With HSE06 hybrid DFT, we obtain for Ga2Ge2O7 (C2/m) a computed max. energy gap near EF of 4.499 eV and a computed energy gap between occupied and unoccupied states of 4.499 eV.
Calculations on a two-dimensional crystal of Mo2S2SeTe (C2/m) (3-layer slab) with optB86b-vdW (remark: doubtful) yield an electron affinity of 3.97 eV.
With HSE12s, we obtain for a two-dimensional crystal of AsSe2 (C2/m) (3-layer slab) an electron affinity of 4.17 eV.
With HSE06 hybrid DFT, we obtain for the (11-20) face of silver gallium telluride AgGaTe2 (R3m) (6.7 Å thick) a computed smallest valence-to-conduction band gap at the same k-point of 1.082 eV. In experiments on bulk AgGaTe2 (I-42d), the band gap is 1.15 eV.
Calculations on Na4Lu4Se5S3 (Cm) with DFT (PBEsol) yield a directional harmonic mean hole mass ⟨1/mh*⟩⁻¹ of 0.397 m_0 and a mixing enthalpy with respect to R-3m NaLuSe2 and R-3m NaLuS2 of 8.695 meV per atom.
With r2SCAN meta-GGA, we obtain for the barium palladium germanide BaPd4Ge4 (I4/m) a ΔEf of -0.51 eV atom⁻¹.
With DFT (PBEsol), we obtain for a neutral H interstitial in Li4NpO5 (I4/m) (30-atom cell) a maximum change in position of a host atom of 0.294 Å.
With r2SCAN+D3(BJ)-ATM, we obtain for a neutral Se vacancy (next to 1 Pt and 2 Sn) in a sheet of SnPtS2Se2 (36-atom host supercell) (remark: doubtful) an electron affinity of 4.58 eV.
With optB88-vdW, we obtain for the (100) face of indium gallium phosphide In2Ga3P5 (I-4m2) (5.9 Å thick) an electron affinity of 5.01 eV.
With r2SCAN+SOC, we obtain for a neutral N vacancy (site 3 of 6) in zirconium titanium niobium nitride ZrTi4NbN6 (P3m1) (48-atom host supercell) (remark: doubtful: the cells may differ in a second way, such as a distortion that only some of them made, so their differences needn't come from the stated change) an electronic DOS in a window of about ±0.4 eV centered on the Fermi energy of 0.398 states/eV per atom.
With DFT (PBEsol), we obtain for a two-dimensional crystal of TaGaOCl4 (C2) (3-layer slab) an electron effective mass m* of 0.66 m_0.
With mTASK, we obtain for Lu4Te3S2O2 (C2) (remark: doubtful) an electron effective mass m* of 0.25 m_0.